Simulation summary

We ran rVV10 on rhombohedral graphite (carbon) (initial symmetry R$\bar{3}$m, configuration 1) and found that its unit-cell edge length a is 2.470 Å, its mass per unit volume is 2.237 g/cc, its mean nearest-neighbour distance is 1.426 Å and its shortest interatomic distance involving C is 1.426 Å. In the lab, C (R-3m) shows a = 2.46, c = 10.061 Å (rhombohedral graphite, hexagonal axes, X-ray diffraction). In the lab, C (fcc) shows a density of 3.515 g/cm³.
We ran PBE+U on Ca2NiSn2O7 (P-421m) and found that its unit-cell edge length a is 8.195 Å and its c is 5.575 Å.
We ran GGA-PBE on trigonal SrSn$_{2}$Si$_{2}$ (P$\bar{3}$m1) (uniaxial strain ε = +0.75% along [0001]) and found that its unit-cell edge length a is 4.751 Å, its c is 7.036 Å, its mass per unit volume is 4.603 g/cc, its mean nearest-neighbour distance is 2.837 Å, its distance from tin to the closest atom in its first coordination shell is 2.719 Å and its maximum distance from Sn to its first-shell neighbors is 2.811 Å.
When tetragonal CdZn$_{4}$Se$_{5}$ (I$\bar{4}$m2) ((001) plane strained biaxially by +1.2%) is calculated with GGA-PBE, the unit-cell edge length a is 4.161 Å, the c is 28.87 Å, the mass per unit volume is 5.108 g/cc, the mean nearest-neighbour distance is 2.516 Å, the distance from cadmium to the closest atom in its first coordination shell is 2.664 Å and the maximum distance from Cd to its first-shell neighbors is 2.664 Å.
When rhombohedral RuAu$_{4}$ (R$\bar{3}$m) ((0001) plane strained biaxially by +1.5%) is calculated with GGA-PBE, the unit-cell edge length a is 2.916 Å, the c is 35.32 Å, the mass per unit volume is 17.03 g/cc, the mean nearest-neighbour distance is 2.851 Å, the distance from gold to the closest atom in its first coordination shell is 2.808 Å and the maximum distance from Au to its first-shell neighbors is 2.965 Å.
When trigonal RuCoNiSi$_{6}$ (P3m1) ((0001) plane strained biaxially by -0.75%) is calculated with LDA, the unit-cell edge length a is 3.767 Å, the c is 9.525 Å, the mass per unit volume is 5.494 g/cc, the mean nearest-neighbour distance is 2.292 Å, the distance from ruthenium to the closest atom in its first coordination shell is 2.358 Å and the maximum distance from Ru to its first-shell neighbors is 2.492 Å.
When rhombohedral Mg$_{3}$GaAlO$_{6}$ (R3m) (uniaxial strain ε = +0.5% along [0001]) is calculated with r²SCAN, the unit-cell edge length a is 3.174 Å, the c is 40.91 Å, the mass per unit volume is 3.707 g/cc, the mean nearest-neighbour distance is 1.937 Å, the distance from aluminum to the closest atom in its first coordination shell is 2.045 Å and the maximum distance from Al to its first-shell neighbors is 2.047 Å.
When monoclinic TaVSe$_{5}$ (Pm) ((001) plane strained biaxially by -1%) is calculated with PBE+D3(BJ), the unit-cell edge length a is 6.339 Å, the unit-cell parameter b is 3.727 Å, the c is 8.461 Å, the mass per unit volume is 5.502 g/cc, the mean nearest-neighbour distance is 2.315 Å and the distance from vanadium to the closest atom in its first coordination shell is 2.209 Å.
When hexagonal TiCu (P$\bar{6}$m2) is calculated with GGA-PBE, the unit-cell edge length a is 2.702 Å, the c is 4.565 Å, the mass per unit volume is 6.412 g/cc, the mean nearest-neighbour distance is 2.702 Å and the shortest interatomic distance involving Cu is 2.702 Å. When TiCu (amorphous) is measured, the density is 6.25 g/cm³.
We ran GGA-PBE on tetragonal BaYAs (I4/mmm) and found that its unit-cell edge length a is 4.458 Å, its c is 17.58 Å, its mass per unit volume is 5.724 g/cc, its mean nearest-neighbour distance is 2.957 Å, its distance from arsenic to the closest atom in its first coordination shell is 2.860 Å and its maximum distance from As to its first-shell neighbors is 3.479 Å.
When cubic K$_{6}$NI$_{3}$ (Fm$\bar{3}$m) is calculated with GGA-PBEsol, the unit-cell edge length a is 11.93 Å, the mass per unit volume is 2.460 g/cc and the mean nearest-neighbour distance is 3.016 Å.
When orthorhombic Eu$_{2}$Sr$_{3}$Sn$_{2}$As$_{6}$ (Pbam) is calculated with PBE+U, the unit-cell edge length a is 12.59 Å, the unit-cell parameter b is 14.11 Å and the c is 4.308 Å.
When monoclinic In$_{2}$GaN$_{3}$ (Pm) (uniaxial strain ε = +2.4% along [010]) is calculated with GGA-PBEsol, the unit-cell edge length a is 5.865 Å, the unit-cell parameter b is 3.480 Å, the c is 8.330 Å, the mass per unit volume is 6.669 g/cc, the mean nearest-neighbour distance is 2.039 Å and the distance from gallium to the closest atom in its first coordination shell is 1.957 Å.
When monoclinic Cu$_{2}$Al$_{2}$Se$_{3}$Te (C2) (uniaxial strain ε = -0.8% along [100]) is calculated with GGA-PBE, the unit-cell edge length a is 12.61 Å, the unit-cell parameter b is 5.783 Å, the c is 5.777 Å, the mass per unit volume is 4.799 g/cc, the mean nearest-neighbour distance is 2.455 Å and the distance from aluminum to the closest atom in its first coordination shell is 2.432 Å.
We ran r²SCAN on tetragonal gallium(III) antimonide (P4/mmm) and found that its unit-cell edge length a is 2.982 Å, its c is 11.39 Å, its mass per unit volume is 6.277 g/cc and its mean nearest-neighbour distance is 2.670 Å. Experimentally, GaSb (F-43m) has a density of 5.6 g/cm³.
When wurtzite CdSe (P63mc) is calculated with GGA-PBE, the unit-cell edge length a is 4.388 Å, the c is 7.160 Å, the mass per unit volume is 5.325 g/cc, the mean nearest-neighbour distance is 2.685 Å, the distance from selenium to the closest atom in its first coordination shell is 2.685 Å and the maximum distance from Se to its first-shell neighbors is 2.691 Å. Experiment gives it a = 4.298, c = 7.015 Å and a density of 5.74 g/cm³ (300 K).